Computed values

At the EAM (force field) level, Ta2WMo6 (C2/m) shows an average volume per atom of 16.1 Å3/atom.
According to SevenNet-l3i5+D3(BJ) (machine-learned potential), Ga5Al3Se5S3 (P3m1) (-0.75% uniaxial strain along [1-100]) has an average volume per atom of 23.4 Å3/atom.
According to r2SCAN, C40 TaSi2 (P6_422) (biaxially strained by +1.5% in the (0001) plane) has an average volume per atom of 14.8 Å3/atom. Experimentally, unstrained TaSi2 (P6422) has a volume of 14.47 Å³/atom (diffraction).
According to PET-MAD-S 1.6 (machine-learned potential), Zr3O (P6322) has an average volume per atom of 18.0 Å3/atom. Experimentally, Zr3O (R-3c) has a volume of 17.83 Å³/atom (diffraction).
At the SevenNet-0 (machine-learned potential) level, AlSrGeH (P3m1) (biaxially strained by +1% in the (10-10) plane) shows an average volume per atom of 20.1 Å3/atom.
At the MACE-MPA-0 (machine-learned potential) level, SnNi7 (Fm-3m) (at a pressure of 4.5 GPa) shows an average volume per atom of 11.6 Å3/atom.
According to PBEsol, LaMnIrP2 (F222) has an average volume per atom of 16.5 Å3/atom.
At the PBEsol level, SnIn2Zr5 (I4/mmm) shows an average volume per atom of 21.4 Å3/atom.
At the PBEsol level, Mg12Ag2AlGa (Cmmm) (-1% biaxial strain in the (001) plane) shows an average volume per atom of 20.3 Å3/atom.
At the SevenNet-0 (machine-learned potential) level, GaPdIrFe (F-43m) shows an average volume per atom of 14.2 Å3/atom.
According to PET-MAD-S 1.6+D3(BJ) (machine-learned potential), Hf2Sn3S2Se8 (P3m1) has an average volume per atom of 25.2 Å3/atom.
According to PET-OMat-S (machine-learned potential), Mn2CaN3 (Cmcm) has an average volume per atom of 12.9 Å3/atom.
According to HSE06, ferroelectric LiTaO3 (R3c) (+2% uniaxial strain along [1-100]) has an average volume per atom of 10.6 Å3/atom. Experimentally, unstrained LiTaO3 (R3c) has a volume of 10.57 Å³/atom (293 K, diffraction).
At the PBEsol level, V7Li (I4/mmm) shows an average volume per atom of 12.9 Å3/atom.
According to LDA, Ga2Co2Ir2TiHf (P-4m2) (remark: doubtful: it relaxed to a cell whose proportions differ from the given one's by over 8%) has an average volume per atom of 13.4 Å3/atom.
At the r2SCAN+D3(BJ) level, V2LiNaSe3S (C2/m) (biaxially strained by +1.5% in the (001) plane) shows an average volume per atom of 17.3 Å3/atom.